Eu$_{2}$CuAu$_{3}$Sn$_{4}$ in C222 / DFT (PBEsol) / total magnetic moment per atom 1.38 μ_B/atom
Hf$_{3}$TiCu$_{6}$ in Amm2 / r2SCAN meta-GGA / total magnetic moment per atom 0.19 μ_B/atom
Nb$_{2}$CrB$_{6}$ in P6/mmm, on the lattice of V2CrB6 / MS-PBEl / total magnetic moment per atom 0.15 μ_B/atom
Pd2Cu3Ni2 in R3m / r²SCAN+rVV10 / total magnetic moment per atom 0.21 μ_B/atom
NiFe$_{2}$Se$_{4}$ in C2/m, -2.25% biaxial strain in the (001) plane, other dimensions held / DFT (PBEsol) / total magnetic moment per atom 0.16 μ_B/atom
NpAl$_{3}$ in Pm$\bar{3}$m, +4.5% uniaxial strain along [110] / DFT (PBEsol) (remark: not the ground state) / total magnetic moment per atom 0.97 μ_B/atom
PuGe$_{2}$ in C2/c, +1.5% uniaxial strain along [001] / r2SCAN meta-GGA / total magnetic moment per atom 0.00 μ_B/atom
K$_{2}$CuC$_{2}$O$_{6}$ in Fdd2, at 3 GPa / AM05 / total magnetic moment per atom 0.09 μ_B/atom
NiGeO$_{3}$ in R32 / HSE06 hybrid DFT / total magnetic moment per atom 0.40 μ_B/atom
TaCo$_{2}$Al in Fm$\bar{3}$m, +1% biaxial strain in the (001) plane / DFT (PBEsol) (remark: doubtful: the smearing may have much effect on the result) / total magnetic moment per atom 0.49 μ_B/atom [experimental value: unstrained TaCo2Al (Fm-3m): saturation moment per atom 0.375 μB]
PuPt in R$\bar{3}$m / HSE06 hybrid DFT (remark: not the ground state) / total magnetic moment per atom 2.65 μ_B/atom [experimental value: PuPt (Cmcm): saturation moment per atom 0.11 μB (magnetisation)]
Cr4Co2CAs in P-3m1, on the lattice of Cr4Zn2CAs / HISS / total magnetic moment per atom 2.55 μ_B/atom